Sc2LaAlO6 (R3) | GGA-PBEsol | average volume per atom: 12 Å3/atom
Ti2HfCN2 (Immm), at 4 GPa | PET-OMAD-S (machine-learned potential) | average volume per atom: 10 Å3/atom
CuCoNi2 (F-43m) | GGA-PBEsol | average volume per atom: 11 Å3/atom
Ti3Ta3Ru4Cu2 (P-3m1), -1.2% biaxial strain in the (0001) plane | GGA-PBE | average volume per atom: 15 Å3/atom
VZrN2Cl (F222) | GGA-PBEsol | average volume per atom: 15 Å3/atom
ordered YSc0.5In0.5N2 (Cm), -0.75% [100] uniaxial strain | GGA-PBE | average volume per atom: 14 Å3/atom
YScAl2N4 (Cmmm), at 4 GPa | PET-MAD-S 1.6 (machine-learned potential) | average volume per atom: 11 Å3/atom
Rb2CuFeF6 (I4/mmm) | PBE+U | average volume per atom: 16 Å3/atom
wurtzite Si0.5Ge0.5 (P6_3mc) | PW91 | average volume per atom: 22 Å3/atom
Sr2HfNbO6 (P4/mmm) | GGA-PBEsol | average volume per atom: 13 Å3/atom
ZrTi3Si3Ge (Pm), +0.8% biaxial strain in the (001) plane | GGA-PBE | average volume per atom: 16 Å3/atom
TiO2 (P4_2/nmc) | GGA-PBE | average volume per atom: 10 Å3/atom [expt.: TiO2 (P42/mnm): volume 10.39 Å³/atom (diffraction)]
Mg4TiSnO8 (F-43m) | GGA-PBEsol | average volume per atom: 11 Å3/atom
AlB3N4 (Pmm2) | PBE+D3(BJ) | average volume per atom: 10 Å3/atom
TaSi2C3 (P3m1) | TPSS | average volume per atom: 12 Å3/atom
AlMoN2 (P-3m1) | LDA | average volume per atom: 9 Å3/atom
Al2Cu (P4/mmm) | GGA-PBEsol | average volume per atom: 16 Å3/atom [expt.: Al2Cu (I4/mcm): volume 14.96 Å³/atom (diffraction)]
rock-salt CaTe (Fm-3m) | r2SCAN+D3(BJ)-ATM | average volume per atom: 32 Å3/atom [expt.: volume 31.93 Å³/atom (diffraction)]
ScPb2SbO6 (Fm-3m), (111) plane strained biaxially by -0.5% | GGA-PBE (remark: doubtful: the cells may differ in a second way, such as a distortion that only some of them made, so their differences needn't come from the stated change) | average volume per atom: 14 Å3/atom
ZnPbO2 (P4mm), at 3 GPa | PET-MAD-S 1.6 (machine-learned potential) | average volume per atom: 15 Å3/atom
ordered K0.5Li0.5Au (P4/mmm), at 2 GPa | GGA-PBEsol | average volume per atom: 19 Å3/atom
RbMgF3 (Pm-3m) | LDA | average volume per atom: 13 Å3/atom
YZn (Fm-3m) | PET-OMAD-S (machine-learned potential) | average volume per atom: 25 Å3/atom [expt.: YZn (Pm-3m): volume 22.56 Å³/atom (diffraction)]
ordered Sn0.125Si0.875 (P2_1/m) | MACE-MPA-0 (machine-learned potential) | average volume per atom: 22 Å3/atom